Computed values

HSE06+D3 run on PtHgCl6 [No. 12], uniaxial strain ε = -3% along [001] finished: lowest optical phonon at the zone centre (negative if imaginary) = 37.81 cm⁻¹
PBEsol run on CuCo2Ta [No. 123] finished: bulk modulus = 246 GPa
r2SCAN+D3(BJ) run on Al3Ag4 [No. 71] finished: volume = 16.0 Å³/atom
HSEsol run on rock-salt ScN [Fm-3m], +1.5% uniaxial strain along [111] finished: volume = 11.3 Å³/atom [experiment: unstrained ScN (Fm-3m): volume = 10.94 Å³/atom (diffraction)]